Simulation summary

[MACE-MPA-0 (machine-learned potential)] Si4TaTi (space group C2/m): E_f = -0.5 eV per atom
[MACE-MPA-0 (machine-learned potential)] Al3GaN2P2 (space group Pm): E_f = -0.7 eV per atom
[PBE+D3(BJ)] ordered GaSe0.875S0.125 (space group P3m1), neutral Se vacancy (VSe) (site 3 of 7), 48-atom host supercell, chemical potentials taken from the elemental phases: E_form = 2.8 eV
[optB88-vdW] S5Ta3Te (space group Cm), sheet, 1-layer (remark: doubtful): work function = 5.5 eV
[GGA-PBEsol] C2Hf5N3 (space group C2/m), P at the N position (PN) (site 2 of 2), site fraction 1/9: D(E) averaged from about 0.4 eV below to about 0.4 eV above EF = 0.243 states/eV per atom
[LDA] Sn4S5Se2Te (space group Cm), P substituting for Se, 1 in 4: ΔE_sub = 1.5 eV
[GGA-PBE] CN3Zr6 (space group R3), O at the N position (ON) (site 3 of 3), site fraction 1/12: D(E) averaged from about 0.4 eV below to about 0.4 eV above EF = 0.525 states/eV per atom
[PET-OMat-S (machine-learned potential)] GeSi3 (space group Pmc21), In substituting for Ge, 1 in 8: ΔE_sub = 1.1 eV
[PET-OMat-S (machine-learned potential)] NbW (space group Cmmm), (010) surface, 18.2 Å thin film: surface formation energy = 2.6 J/m^2
[SevenNet-0 (machine-learned potential)] Ag3As2Ca3P (space group P-62m): bulk elastic modulus = 57 GPa
[GGA-PBEsol] As2Ga2ScTa (space group F222): D(E) averaged from about 0.2 eV below to about 0.2 eV above EF = 0.389 states/eV per atom
[PET-OMAD-S (machine-learned potential)] antiperovskite NSbSr3 (space group Pm-3m): volume per atom = 27 Å³ per atom
[GGA-PBEsol] strontium zirconate (space group P4/mbm): bulk elastic modulus = 155 GPa; vs lab value: SrZrO3 (Pnma): bulk modulus = 157 GPa (powder, quoted from McKnight et al. and Knight and Bull)
[rSCAN] Ga2PAs (space group P-4m2), neutral P-on-As antisite, 32-atom cell, from the pure elements (remark: doubtful: it includes the strain energy of another functional's geometry): E_form = -0.1 eV
[GGA-PBE] AsCr2PS8, sheet: E_vac − E_CBM = 5.4 eV
[vdW-DF-cx] C3Ta2Zr (space group P-3m1), (10-10) surface, 5.5 Å thin film: D(E) averaged from about 0.2 eV below to about 0.2 eV above EF = 0.531 states/eV per atom